Computed values

RuSrTeO6 (P312), -1.6% uniaxial strain parallel to [0001] by HSE06 → maximum spin magnetic moment on a single atom 1.338 μ_B, strain energy 1.076 meV/atom, uniaxial stress σ (positive in tension) -1.522 GPa
RuLu2LiO6 (P21/c) by BLYP → maximum spin magnetic moment on a single atom 1.806 μ_B
CrLi2OF5 (Cm), same cell size and shape as Li2MoOF5 by PBEsol → maximum spin magnetic moment on a single atom 0.854 μ_B
stannite-type InMn2CuSe4 (I-42m), -0.75% isotropic strain within the (001) plane by PBEsol → maximum spin magnetic moment on a single atom 3.991 μ_B, strain energy 0.410 meV/atom, average in-plane stress (tensile positive) -0.372 GPa
CaFeO4 (calcium ferrate(VI)) (I41/a) by PBEsol+SOC → maximum spin magnetic moment on a single atom 1.188 μ_B, magnitude of the largest atomic orbital magnetic moment 0.023 μ_B
V2ZrS4Se2 (P-3m1), -0.75% isotropic strain within the (0001) plane by HISS → maximum spin magnetic moment on a single atom 1.746 μ_B
MoCs2F5 (P4/mmm) by HSE06 (remark: not the ground state) → maximum spin magnetic moment on a single atom 1.963 μ_B
Re2SrBa2O8 (R-3m) by optB88-vdW (remark: not the ground state) → maximum spin magnetic moment on a single atom 1.235 μ_B
NiCoLa2O6 (R-3) by HSE06 → maximum spin magnetic moment on a single atom 1.653 μ_B
CoAuAg2O4 (Pm), same cell size and shape as Na2AuCoO4 by HSE06 → maximum spin magnetic moment on a single atom 1.794 μ_B
Cs2CoF6 (caesium hexafluorocobaltate(IV)) (Fm-3m) by HSE06 (remark: doubtful: the run may have ended in a false, metastable or unconverged electronic or spin state) → maximum spin magnetic moment on a single atom 3.604 μ_B
FeN4 (iron tetranitride) (P-1) by LAK → maximum spin magnetic moment on a single atom 0.000 μ_B
PbSc2RuO6 (R3), +2% biaxial strain in the (0001) plane, other dimensions held by r2SCAN → maximum spin magnetic moment on a single atom 1.300 μ_B, strain energy 11.46 meV/atom, average in-plane stress (tensile positive) 6.963 GPa
Pt3CoO6 (Cmmm), under 8 GPa by vdW-DF2 (remark: not the ground state) → maximum spin magnetic moment on a single atom 2.571 μ_B
CaCoOS (Cmc21), +4.5% shear strain between [010] and [100] by HISS → maximum spin magnetic moment on a single atom 2.488 μ_B, strain energy 4.350 meV/atom, shear stress τ 1.798 GPa; vs experiment: unstrained CaCoOS (P63mc): ordered moment 2.72 μB (for Co, 8 K, neutron powder diffraction)
RbIrF6 (rubidium hexafluoroiridate(V)) (R-3m) by LDA → maximum spin magnetic moment on a single atom 1.159 μ_B